DFT results

1. PdSe (Fm-3m, no. 225): DFT-r2SCAN mass density 8.489 g/cm^3, average nearest-neighbour interatomic distance 2.627 Å, a 5.254 Å, shortest Pd nearest-neighbor distance 2.627 Å; vs measured: PdSe (P42/m): density = 7.8 g/cm³
2. PbGe3 (C2/m): DFT-PBEsol mass density 6.542 g/cm^3, average nearest-neighbour interatomic distance 2.531 Å, a 14.10 Å, b 4.226 Å, unit-cell edge length c 7.341 Å, ∠(a, c) of the conventional cell 99.43 degrees
3. η-Cu2In (P63/mmc, no. 194): DFT-r2SCAN mass density 8.976 g/cm^3, average nearest-neighbour interatomic distance 2.583 Å, a 4.416 Å, unit-cell edge length c 5.299 Å, mean distance between the Cu site and its first-shell neighbors 2.799 Å; vs measured: a = 4.29 Å (NiAs type, room-temperature phase)
4. GeSb2Te4 (I-4m2): rev-vdW-DF2 mass density 6.167 g/cm^3, average nearest-neighbour interatomic distance 3.005 Å, a 6.087 Å, unit-cell edge length c 12.01 Å, shortest Ge nearest-neighbor distance 2.953 Å; vs measured: GeSb2Te4 (stable, layered, R-3m): density = 6.467 g/cm³ (calculated from lattice parameters)
5. PdMnSb (I-4m2, no. 119): DFT-PBEsol (remark: not the ground state) mass density 8.135 g/cm^3, average nearest-neighbour interatomic distance 2.658 Å, a 4.370 Å, unit-cell edge length c 6.052 Å, mean Pd-site bond distance (CN = 8) 2.658 Å
6. Pb6HgZnSe8 (P2/m): DFT-PBE mass density 7.532 g/cm^3, average nearest-neighbour interatomic distance 2.772 Å, a 7.611 Å, b 4.430 Å, unit-cell edge length c 14.43 Å, ∠(a, c) of the conventional cell 104.0 degrees
7. γ-Si3N4 (Fd-3m, no. 227): DFT-PBE mass density 3.946 g/cm^3, average nearest-neighbour interatomic distance 1.816 Å, a 7.788 Å, mean distance between the Si site and its first-shell neighbors 1.865 Å; vs measured: density = 3.93 g/cm³ (γ, structural data), a = 7.8 Å (γ, powder, X-ray diffraction)
8. Nb2TiWS8 (Cm): DFT-PBEsol mass density 4.463 g/cm^3, average nearest-neighbour interatomic distance 2.320 Å, a 14.44 Å, b 4.794 Å, unit-cell edge length c 7.715 Å, ∠(a, c) of the conventional cell 110.2 degrees
9. Fe2CoMn2 (I4mm, no. 107): DFT-PBEsol mass density 8.537 g/cm^3, average nearest-neighbour interatomic distance 2.399 Å, a 2.772 Å, unit-cell edge length c 14.21 Å, mean Mn-site bond distance (CN = 10) 2.495 Å
10. austenite (Fe): DFT-PBE (remark: not the ground state) mass density 8.799 g/cm^3, average nearest-neighbour interatomic distance 2.461 Å, a 3.480 Å, mean Fe-site bond distance (CN = 12) 2.461 Å; vs measured: density = 7.65 g/cm³ (γ, fcc, high-temperature phase), a = 3.65 Å (γ, fcc, high-temperature phase)
11. Sn7C (P3m1, no. 156): DFT-r2SCAN mass density 5.756 g/cm^3, average nearest-neighbour interatomic distance 2.607 Å, a 4.376 Å, unit-cell edge length c 14.67 Å, mean distance between the Sn site and its first-shell neighbors 2.740 Å
12. SnSiO4 (C2, no. 5): DFT-PBEsol (remark: doubtful) mass density 3.219 g/cm^3, mean Sn-site bond distance (CN = 4) 1.936 Å
13. perovskite-type Mn4C (Pm-3m): DFT-PBE (remark: doubtful) mass density 7.169 g/cm^3, average nearest-neighbour interatomic distance 2.042 Å, a 3.772 Å, mean C-site bond distance (CN = 6) 1.886 Å; vs measured: a = 3.873 Å (X-ray powder diffraction)
14. CrPS4 (C2/m), spins alternating (110) planes: rev-vdW-DF2 mass density 2.957 g/cm^3, average nearest-neighbour interatomic distance 2.116 Å; vs measured: CrPS4 (C2): density = 2.88 g/cm³ (directly measured density)
15. spinel Zn2SiO4: DFT-PBEsol mass density 5.446 g/cm^3, average nearest-neighbour interatomic distance 1.792 Å, a 8.161 Å, shortest Zn nearest-neighbor distance 2.098 Å; vs measured: Zn2SiO4 (willemite, R-3): density = 4 g/cm³ (specific gravity of mineral)
16. Bi2ScAlO6 (P-6m2): DFT-PBEsol mass density 7.116 g/cm^3, average nearest-neighbour interatomic distance 2.045 Å, a 3.574 Å, unit-cell edge length c 12.36 Å, mean Bi-site bond distance (CN = 6) 2.364 Å
17. DyNbS4 (I-4m2): DFT-PBEsol mass density 4.515 g/cm^3, average nearest-neighbour interatomic distance 2.454 Å, a 5.015 Å, unit-cell edge length c 11.22 Å, mean Dy-site bond distance (CN = 6) 2.599 Å
18. beta-H2CdO2: rev-vdW-DF2 mass density 4.846 g/cm^3, average nearest-neighbour interatomic distance 1.249 Å, a 3.545 Å, unit-cell edge length c 4.611 Å, mean Cd-site bond distance (CN = 6) 2.328 Å; vs measured: density = 4790 kg/m³ (trigonal, 288 K), a = 3.5 Å (hP3)
19. Ba2SnPbO6 (I4/m, no. 87): DFT-PBEsol mass density 7.806 g/cm^3, average nearest-neighbour interatomic distance 2.214 Å, a 5.902 Å, unit-cell edge length c 8.509 Å, mean Sn-site bond distance (CN = 6) 2.070 Å
20. YSc2AlN4 (R3m, no. 160): DFT-PBE mass density 4.713 g/cm^3, average nearest-neighbour interatomic distance 2.235 Å, a 3.204 Å, unit-cell edge length c 31.13 Å, mean Al-site bond distance (CN = 6) 2.165 Å
21. LiZn2InSe4 (I-42m, no. 121): DFT-PBE mass density 4.711 g/cm^3, average nearest-neighbour interatomic distance 2.515 Å, a 5.837 Å, unit-cell edge length c 11.76 Å, mean Li-site bond distance (CN = 4) 2.524 Å
22. Re2Se3Te (P3m1, no. 156): PBE+D3(BJ) mass density 10.09 g/cm^3, average nearest-neighbour interatomic distance 2.554 Å, a 3.288 Å, unit-cell edge length c 25.90 Å, mean Re-site bond distance (CN = 6) 2.577 Å
23. Hf3Si3C4Ge2 (P3m1, no. 156): rev-vdW-DF2 mass density 7.199 g/cm^3, average nearest-neighbour interatomic distance 2.095 Å, a 3.319 Å, unit-cell edge length c 19.66 Å, mean distance between the Hf site and its first-shell neighbors 2.114 Å
24. GaAlN2 (Ima2, no. 46): DFT-PBE mass density 4.623 g/cm^3, average nearest-neighbour interatomic distance 1.918 Å, a 6.326 Å, b 6.326 Å, unit-cell edge length c 8.955 Å